| formula | space group | system | method | remark | highest optical phonon frequency at Γ [cm-1] | experiment |
|---|---|---|---|---|---|---|
| InTaO4 | C2/m | -0.75% uniaxial strain along [010] | r2SCAN | without LO-TO splitting | 911 | unstrained InTaO4 (P2/c): highest zone-centre phonon 829 cm⁻¹ (powder, Raman scattering) |